DFT results

ScSbSe$_{2}$Te$_{2}$ (space group P-6m2) by rev-vdW-DF2 => volume per atom 29 A^3/atom
AlHfC$_{2}$ (space group R-3m), -1% (0001) biaxial strain by LAK => volume per atom 11 A^3/atom
YScAuGa (space group P-43m), -0.8% biaxial strain in the (001) plane by GGA-PBEsol => volume per atom 20 A^3/atom
TiO$_{2}$-II, -1.5% (001) biaxial strain by GFN1-xTB (tight binding) => volume per atom 9 A^3/atom; vs experiment: unstrained TiO2 (P42/mnm): volume 10.41 Å³/atom (diffraction)